With PBE, we obtain for ReWSe<sub>2</sub>Te<sub>2</sub> (space group P-6m2, no. 187) a mean density of states in a window of roughly ±0.2 eV centred on E<sub>F</sub> of 0.422 states/eV per atom.

With rSCAN, we obtain for SrFe2P4O14 (space group P-1) (-1.5% biaxial strain in the (001) plane) (remark: not the ground state; doubtful) a direction-averaged hole mass m<sub>h</sub> (harmonic mean) of 1.604 mₑ.

Calculations on Hf<sub>2</sub>WVO<sub>8</sub> (space group Cmmm, no. 65) (+2% equibiaxial strain in (100)) with PBEsol yield a magnetic moment of 0.25 μB/atom.

Calculations on InS (space group I4/mcm) (at 2 GPa) with PET-OMat-S (machine-learned potential) yield a cell volume per atom of 24.5 A^3/atom. As measured, InS (Pnnm) at ambient pressure has a volume of 23.29 Å³/atom (diffraction).

Calculations on ordered Zr<sub>0.5</sub>Hf<sub>0.5</sub>SnO<sub>4</sub> (space group I-4, no. 82) (constrained to the ZrSn<sub>2</sub>GeO<sub>8</sub> lattice) with PBE yield a ⟨d<sub>NN</sub>⟩ of 2.011 angstrom and a mean bond length between the Hf site and its 4 nearest neighbours of 2.104 angstrom.

Calculations on RuCo3Si8 (space group Cmmm) with PBE (remark: doubtful: it includes the strain energy of another functional's geometry) yield an enthalpy of formation of -0.32 eV per atom.

With PBEsol, we obtain for Si3CGe2 (space group P3m1) (+3% biaxial strain in the (0001) plane) an a of 3.752 angstrom, a lattice parameter c of 9.008 angstrom, a D<sub>calc</sub> of 3.652 g/cc, a ⟨d<sub>NN</sub>⟩ of 2.178 angstrom, a d<sub>min</sub>(C–first shell) of 1.901 angstrom and a distance from C to its farthest first-shell neighbor of 1.901 angstrom.

With LDA (VWN), we obtain for mercuric sulfide (space group P6<sub>3</sub>/mmc, no. 194) (remark: doubtful: it includes the strain energy of another functional's geometry) an E − E(P3221) of 182.9 meV/atom.

With MACE-MPA-0 (machine-learned potential), we obtain for Ga<sub>3</sub>SbS<sub>4</sub> (space group I4/mmm, no. 139) (-4.5% equibiaxial strain in (001)) an elastic strain energy of 41.22 meV/atom and a mean in-plane stress (negative in compression) of -7.498 GPa.

With r2SCAN, we obtain for beta′-AgZn a cell volume per atom of 15.6 A^3/atom. Experimentally, AgZn (Pm-3m) has a volume of 15.72 Å³/atom (diffraction).

Calculations on RbGaO<sub>2</sub> (space group Fd-3m, no. 227) (-1% equibiaxial strain in (001)) with LDA yield an elastic strain energy of 0.414 meV/atom and a mean in-plane stress (negative in compression) of -0.370 GPa.

With PBE, we obtain for InGaPAs (space group P-4m2) (-1.2% biaxial strain in the (110) plane) a calculated band gap of 0.23 eV.

With LDA, we obtain for TaNbVN<sub>3</sub> (space group P-6m2, no. 187) (P-6m2 atomic arrangement with 0% mixed pairs) an enthalpy of formation of -1.53 eV per atom.

Calculations on IrCoGe (space group P6<sub>3</sub>/mmc, no. 194) (at p = 6 GPa) with PBEsol yield an a of 4.008 angstrom, a lattice parameter c of 5.324 angstrom, a D<sub>calc</sub> of 14.52 g/cc, a ⟨d<sub>NN</sub>⟩ of 2.430 angstrom, a d<sub>min</sub>(Co–first shell) of 2.314 angstrom and a distance from Co to its farthest first-shell neighbor of 2.314 angstrom.

With r2SCAN, we obtain for NiPt (space group P-6m2, no. 187) (+3.6% axial strain along [0001] at fixed cross-section) a mean density of states in a window of roughly ±0.2 eV centred on E<sub>F</sub> of 1.271 states/eV per atom, a mean Fermi velocity ⟨v<sub>F</sub>⟩ of 2.965 10⁵ m/s, a spin polarization P close to the Fermi level of -70.72 %, a maximum site-projected spin moment of 0.936 μB and an applied uniaxial stress (σ > 0 for tension) of 11.68 GPa. In the lab, unstrained Ni0.5Pt0.5 (alloy, Fm-3m) shows an ordered moment of 0.28 μB (for Ni, magnetic diffuse neutron scattering).

With LDA, we obtain for ordered Hg<sub>0.25</sub>Zn<sub>0.75</sub>S (space group Pm, no. 6) (+2% equibiaxial strain in (010)) a calculated band gap of 0.73 eV.